Simulation summary

In$_{6}$PAs$_{5}$ in P3m1, No. 156, substitutional carbon on the arsenic site (C$_{\mathrm{As}}$) (site 2 of 5), 1 out of 20 by MACE-MPA-0 (machine-learned potential) -> substitutional energy 2.9 eV
PbGe$_{7}$ in P3m1, No. 156, neutral vacancy on the lead sublattice (V$_{\mathrm{Pb}}$), 32-site supercell by DFT (PBE) -> electronic DOS in a window of about ±0.4 eV centered on the Fermi energy 0.262 states/eV per atom
La$_{2}$ZnP$_{2}$Te in P$\bar{6}$m2, No. 187, (11$\bar{2}$0) slab, film thickness 4.6 Å by DFT (PBE) -> average distance from each atom to its closest neighbor 2.553 Å, distance between the top and bottom atomic planes of the slab 2.750 Å, shortest interatomic distance d$_{min}$ 2.209 Å
SnNi$_{3}$ in Pmmn, No. 59, (100) slab, film thickness 10.5 Å by DFT (r2SCAN) (remark: doubtful: it includes the strain energy of another functional's geometry) -> surface energy σ 1.6 J/m²
Ga$_{4}$PAs$_{2}$Sb in Pmm2, No. 25, neutral vacancy on the arsenic sublattice (V$_{\mathrm{As}}$) (site 2 of 2), 32-atom supercell, referenced to the pure elements by DFT (PBE) (remark: doubtful: it includes the strain energy of another functional's geometry) -> E$_{form}$ 2.4 eV
Zr$_{2}$HfCN$_{2}$ in P$\bar{3}$m1, No. 164 by AM05 -> electronic DOS in a window of about ±0.4 eV centered on the Fermi energy 0.290 states/eV per atom
NbSiAs in P4/nmm by DFT (r2SCAN) -> length of lattice vector a 3.504 Å, c-axis length 7.919 Å [observed: a = 3.491, c = 7.899 Å (diffraction)]
Nb4CN3 in Pm-3m by MACE-MPA-0 (machine-learned potential) -> bulk modulus K 319 GPa